With DFT-PBEsol, we obtain for a (11$\bar{2}$0) slab of ordered Cd$_{0.5}$Hg$_{0.5}$Te [R3m] (slab thickness = 9.2 Å) a VBM depth below vacuum of 5.08 eV.

With DFT (LDA), we obtain for the (110) surface of chalcopyrite AgGaSe2 [I-42d] (6.3 Å film) a VBM depth below vacuum of 5.95 eV.

Calculations on a (11$\bar{2}$0) slab of Mg$_2$AsCl [R3m] (slab thickness = 10.9 Å) with LAK yield a VBM depth below vacuum of 4.72 eV.

Experimentally, the (001) surface of TiO2 (P42/mnm) has an ionisation energy of 7.36 eV (single crystal, (001) face, photoelectron spectroscopy). Calculations on a (001) slab of rutile (TiO$_2$) (slab thickness = 4.4 Å) with DFT-HSE06 yield a VBM depth below vacuum of 6.33 eV.

With DFT-PBEsol, we obtain for the (11-20) surface of ZnGeN2 [R3m] (4.8 Å film) a VBM depth below vacuum of 5.63 eV.

With DFT-PBEsol, we obtain for a (11$\bar{2}$0) slab of α-AlLiO$_2$ [R$\bar{3}$m] (slab thickness = 11.2 Å) a VBM depth below vacuum of 5.85 eV.

Calculations on a (11$\bar{2}$0) slab of CdPbS$_2$ [R$\bar{3}$m] (slab thickness = 8.0 Å) with HSE06@PBE yield a VBM depth below vacuum of 5.32 eV.

With AM05, we obtain for a 2D sheet of Al₂InGaSe₄ (remark: doubtful) a VBM depth below vacuum of 5.84 eV.

In the lab, MoS2 (2H monolayer, P63/mmc) shows an ionisation energy of 6.02 eV (monolayer, UPS). Calculations on a two-dimensional (2D) nanosheet of rhombohedral MoS$_2$ (1-layer) with DFT-r2SCAN yield a VBM depth below vacuum of 6.14 eV.

With HSE06@PBE, we obtain for a (110) slab of PbGeSSe [Pmn2$_1$] (slab thickness = 7.6 Å) a VBM depth below vacuum of 4.45 eV.

Experiment gives Sb2Se3 (orthorhombic, Pbnm setting, Pnma) an ionisation energy of 5.13 eV ((100) face, XPS valence band edge and secondary electron cut-off). Calculations on a two-dimensional (2D) nanosheet of Sb$_2$Se$_3$ [Pnma] (N = 2 layers) with DFT (LDA) yield a VBM depth below vacuum of 5.20 eV.

As measured, BaSe (cubic, Fm-3m) has an ionisation energy of 4.7 eV (298 K, photoelectric threshold). With DFT-r2SCAN, we obtain for a (110) slab of NaCl-type BaSe (slab thickness = 6.9 Å) a VBM depth below vacuum of 3.65 eV.

Calculations on the (11-20) surface of InAlSbAs [P3m1] (19.7 Å film) with vdW-DF-C09 yield a VBM depth below vacuum of 4.77 eV.

With PBE+D3(BJ), we obtain for a slab cut parallel to the (100) plane of Mg$_3$H$_2$Cl$_4$ (thickness: approx. 7 Å, indexing: ordered cell, substitution: Br for outermost Cl) a VBM depth below vacuum of 7.32 eV.

Calculations on a (010) slab of Sr$_3$As$_4$ [Fdd2] (slab thickness = 4.4 Å) with rev-vdW-DF2 yield a VBM depth below vacuum of 3.54 eV.

With DFT-HSE06, we obtain for a (10$\bar{1}$0) slab of R8 Si [R$\bar{3}$] (3.4-Å-thick slab passivated with hydrogen) a VBM depth below vacuum of 5.96 eV.